Simulation summary

- o-YMnO$_{3}$: PBEsol lattice constant a 5.576 Å, lattice constant b 7.536 Å, lattice constant c 5.223 Å, density 5.807 g/cm³, mean distance to the nearest neighbour 2.022 Å, shortest distance between two atoms 1.967 Å; vs lab value: a = 5.857 Å (orthorhombic distorted perovskite, ceramic, 300 K, Pnma setting, powder X-ray diffraction, on the paper's own axes); YMnO3 (hexagonal, P63cm): density = 5.14 g/cm³ (single crystal)
- defect chalcopyrite ZnGa$_{2}$S$_{4}$ (space group No. 82), substitutional silicon on the gallium site (site 1 of 2), 1 of 10 replaced: r2SCAN lattice constant a 5.326 Å, lattice constant c 10.39 Å, mean distance from the doped site to its 4 nearest neighbours 2.248 Å, change in volume per atom 0.763 %
- MgZnSe$_{2}$ (space group No. 160), substitutional antimony on the magnesium site, 1 of 7 replaced: PBE lattice constant a 4.148 Å, lattice constant c 20.84 Å, mean distance from the doped site to its 4 nearest neighbours 2.846 Å, change in volume per atom 2.431 %
- Ru$_{2}$HgSi (space group No. 123): PBEsol lattice constant a 2.917 Å, lattice constant c 6.780 Å, density 12.40 g/cm³, mean distance to the nearest neighbour 2.576 Å, shortest distance between two atoms 2.469 Å
- Ga$_{2}$AlN$_{3}$ (space group No. 8): r2SCAN lattice constant a 11.62 Å, lattice constant b 3.157 Å, lattice constant c 7.491 Å
- Ti4InC2Sb (space group P-6m2): PBE lattice constant a 3.187 Å, lattice constant c 13.75 Å
- Mg$_{3}$ZnO$_{4}$ (space group No. 47): r2SCAN lattice constant a 2.988 Å, lattice constant b 4.219 Å, lattice constant c 5.968 Å, density 4.465 g/cm³, mean distance to the nearest neighbour 2.102 Å, mean distance from Mg to its 6 nearest neighbours 2.106 Å
- SnSi2O6 (space group C222): PBEsol lattice constant a 5.217 Å, lattice constant b 9.553 Å, lattice constant c 5.874 Å, density 3.073 g/cm³, mean distance to the nearest neighbour 1.654 Å, mean distance from Si to its 4 nearest neighbours 1.620 Å
- ZrTa$_{5}$C$_{6}$ (space group No. 164), substitutional selenium on the carbon site (site 1 of 3), 1 of 24 replaced: PBEsol lattice constant a 3.188 Å, lattice constant c 15.67 Å, mean distance from the doped site to its 6 nearest neighbours 2.500 Å, change in volume per atom 2.433 %
- LiNiO2 (space group I41/amd): PBE lattice constant a 4.008 Å, lattice constant c 8.336 Å, density 4.843 g/cm³, mean distance to the nearest neighbour 1.922 Å, shortest distance between two atoms 1.892 Å; vs lab value: LiNiO2 (R-3m): density = 4.8 g/cm³
- Zn$_{6}$S$_{4}$SeTe (space group No. 156): PBEsol lattice constant a 3.899 Å, lattice constant c 19.17 Å
- ScAlO$_{3}$ (space group No. 12): PBE lattice constant a 11.04 Å, lattice constant b 3.023 Å, lattice constant c 6.636 Å
- GeSi$_{2}$N$_{4}$ (space group No. 9): PBEsol lattice constant a 6.538 Å, lattice constant b 9.332 Å, lattice constant c 5.686 Å
- Sr$_{3}$Zn$_{4}$Sb$_{4}$ (space group No. 12): PBEsol lattice constant a 8.838 Å, lattice constant b 15.29 Å, lattice constant c 5.034 Å
- HgGeNAs (space group No. 156): PBE lattice constant a 3.852 Å, lattice constant c 6.438 Å, density 7.270 g/cm³, mean distance to the nearest neighbour 2.130 Å, shortest distance between two atoms 1.838 Å
- Mg$_{2}$SnSiN$_{4}$ (space group No. 82): PBEsol lattice constant a 4.711 Å, lattice constant c 8.799 Å
- In$_{3}$GaAlSb$_{5}$ (space group No. 8): PBE lattice constant a 15.19 Å, lattice constant b 4.566 Å, lattice constant c 11.22 Å
- Cs$_{2}$BaHfS$_{4}$ (space group No. 164), substitutional scandium on the barium site, 1 of 4 replaced: PBE lattice constant a 4.052 Å, lattice constant c 16.80 Å, mean distance from the doped site to its 6 nearest neighbours 2.664 Å, change in volume per atom -3.990 %
- FeCo3PtNi3 (space group P-4m2), Cu substituting for Co (next to 4 Co, 4 Ni and 4 Pt), 1 in 12: PBEsol lattice constant a 3.574 Å, lattice constant c 6.997 Å, mean distance from the doped site to its 12 nearest neighbours 2.555 Å, change in volume per atom 0.274 %
- Ge$_{2}$SbGaTe$_{5}$ (space group No. 156), substitutional indium on the germanium site (site 1 of 2), 25% In-doped: rev-vdW-DF2 lattice constant a 4.225 Å, lattice constant c 16.78 Å, mean distance from the doped site to its 6 nearest neighbours 3.029 Å, change in volume per atom 1.534 %
- HfGa2-type TiAl$_{2}$: PBE lattice constant a 3.966 Å, lattice constant c 24.32 Å, density 3.536 g/cm³, mean distance to the nearest neighbour 2.735 Å, shortest distance between two atoms 2.729 Å; vs lab value: a = 3.971, c = 24.313 Å (powder, X-ray diffraction), density = 3.512 g/cm³ (X-ray density)
- Nb$_{3}$Ti$_{5}$Si$_{8}$ (space group No. 65): r2SCAN lattice constant a 8.935 Å, lattice constant b 15.07 Å, lattice constant c 3.566 Å
- T2-MgAl$_{2}$C$_{2}$, substitutional phosphorus on the carbon site, 25% P-doped: PBEsol lattice constant a 3.453 Å, lattice constant c 6.271 Å, mean distance from the doped site to its 4 nearest neighbours 2.397 Å, change in volume per atom 13.72 %
- KBr (space group No. 166), substitutional selenium on the bromine site, doped at 1 in 16, biaxially strained by -2.4% in the (111) plane: PBE lattice constant a 4.611 Å, lattice constant c 11.93 Å, mean distance from the doped site to its 6 nearest neighbours 3.352 Å, change in volume per atom 0.561 %
- In$_{2}$GaAs$_{2}$Sb (space group No. 156): PBE lattice constant a 4.383 Å, lattice constant c 10.80 Å
- Ta$_{2}$Hf$_{2}$CN$_{3}$ (space group No. 187), substitutional zirconium on the hafnium site, 1 of 8 replaced: r2SCAN lattice constant a 3.144 Å, lattice constant c 10.69 Å, mean distance from the doped site to its 6 nearest neighbours 2.294 Å, change in volume per atom 0.279 %
- C15 ZrMo$_{2}$, substitutional manganese on the molybdenum site, 1 of 16 replaced: PBEsol lattice constant a 7.500 Å, mean distance from the doped site to its 6 nearest neighbours 2.596 Å, change in volume per atom -1.295 %
- tau-Co$_{23}$B$_{6}$, substitutional iron on the cobalt site (next to 4 Co), 1 of 23 replaced: PBEsol lattice constant a 10.27 Å, mean distance from the doped site to its 4 nearest neighbours 2.327 Å, change in volume per atom 0.073 %
- B2 TiRu (space group Pm-3m), W substituting for Ti, 25% W: r2SCAN lattice constant a 3.077 Å, mean distance from the doped site to its 8 nearest neighbours 2.665 Å, change in volume per atom 0.737 %
- anatase TiO2 (space group I41/amd), Nb substituting for Ti, 1 in 10: PBEsol lattice constant a 3.801 Å, lattice constant c 9.543 Å, mean distance from the doped site to its 6 nearest neighbours 1.973 Å, change in volume per atom 1.256 %
- Ba$_{2}$LaNbO$_{6}$ (space group No. 12), substitutional strontium on the lanthanum site, 1 of 4 replaced: PBEsol lattice constant a 10.42 Å, lattice constant b 6.039 Å, lattice constant c 6.133 Å, mean distance from the doped site to its 6 nearest neighbours 2.422 Å, change in volume per atom 0.172 %
- TaNbC2 (space group P-6m2): LDA lattice constant a 3.672 Å, lattice constant c 4.365 Å